compound; space group; case; theory; cell volume per atom [Å3/atom]; experiment
BT2 (BaTi2O5); C2/m, No. 12; -; DFT (PBEsol); 13; volume = 12.68 Å³/atom (diffraction)
Sc4AsSe3; I4/mmm; -; r²SCAN+D3(BJ)+SOC; 20; -
Ti4Rh4Bi3As; P-43m, No. 215; -; DFT (r2SCAN); 19; -
B7NP6; I-4m2, No. 119; -; DFT (PBEsol); 11; -
Sc2TiN3; Cmcm; -; SevenNet-0 (machine-learned potential); 11; -
In4SSeTe4; Cm, No. 8; -; rVV10; 30; -
Nb3In; P4/mmm, No. 123; -; HISS; 19; Nb3In (Pm-3n): volume = 18.64 Å³/atom (diffraction)
V6WPd; I4/mmm, No. 139; -; mBEEF; 13; -
AgSi2Bi2As; Cc, No. 9; -; DFT (r2SCAN); 28; -
AgFe2SbTe4; Aem2, No. 39; (001)-plane biaxial strain: +1.2%; SevenNet-0 (machine-learned potential); 31; -
PdSBr; C2/m; -; rev-vdW-DF2; 23; -
In2SiO; I-42d, No. 122; -; DFT (PBEsol); 21; -
PbSbSe2I; C2/m, No. 12; -; DFT (PBEsol); 31; -
Ba2HfSTe2Se; Immm, No. 71; -; DFT (r2SCAN); 33; -
C4H5F3O3; P-1; at 6 GPa; rVV10; 8; C4H5F3O3 (P-1) at ambient pressure: volume = 9.98 Å³/atom (100 K, diffraction)
MgLa2CrO6; R-3, No. 148; (0001)-plane biaxial strain: -0.8%; MACE-MPA-0 (machine-learned potential); 12; -